Calculated properties

At the r2SCAN level, a Bi substitutional on Sb (6-fold site) in trigonal GeSb4Te4 (No. 164) (1 of 16 replaced) (remark: doubtful: it includes the strain energy of another functional's geometry) shows an energy of substitution of -0.30 eV. At the PBE level, a Fe substitutional on W in trigonal WSiC2 (No. 156) (25% Fe substitution) shows a D(E) averaged from about 0.4 eV below to about 0.4 eV above E_F of 0.337 states/eV per atom, a spin polarization around the Fermi energy of -10.79 %, a M_tot per cell of 1.798 μB and a maximum spin magnetic moment on a single atom of 1.862 μB. According to PET-OMAD-S (machine-learned potential), the (11-20) facet of trigonal indium aluminum arsenide (InAl2As3) (No. 156) (6.2 Å slab) has a surface energy per unit area of 0.69 J/m2. According to PBE, the (110) surface of Pb2TeS (P4/mmm) (9.5 Å film) has an average nearest-neighbor distance ⟨d_NN⟩ of 3.002 Å, a slab thickness between the outermost nuclei of 6.562 Å and a minimum nearest-neighbour distance of 2.819 Å. According to GLLB-SC, orthorhombic Bi2SeSCl2 (No. 26) has an electron effective mass m* of 0.70 m₀. At the PBE level, the (11-20) surface of AlCu (P-6m2) (8.4 Å film) shows an average nearest-neighbor distance ⟨d_NN⟩ of 2.499 Å, a slab thickness between the outermost nuclei of 7.081 Å and a minimum nearest-neighbour distance of 2.472 Å. At the PBEsol level, TiMoAl10 (P312) (remark: doubtful) shows a D(E) averaged from about 0.4 eV below to about 0.4 eV above E_F of 0.479 states/eV per atom. At the r2SCAN level, B6As (R-3m) shows a lattice parameter a of 6.136 Å and a c lattice constant of 11.90 Å. When it is measured, a = 6.142, c = 11.892 Å (rhombohedral, hexagonal axes). According to PBE, the (11-20) facet of rhombohedral Ni-Pt compound NiPt (No. 166) (8.1 Å slab) has a net spin moment of 0.59 μB/atom. At the HSE06 level, a freestanding sheet of r-boron nitride (3-layer) (remark: doubtful) shows a valence band maximum below the vacuum level of 6.41 eV. According to LDA, the (10-10) facet of zincite (zinc oxide) (8.5 Å slab) has a valence band maximum below the vacuum level of 6.10 eV. When it is measured, the ionisation energy is 7.82 eV ((10-10) face). According to PBE, the (10-10) facet of ZrNiAl-type YPdAl (18.6 Å slab) has a theoretical energy band gap of 0.00 eV.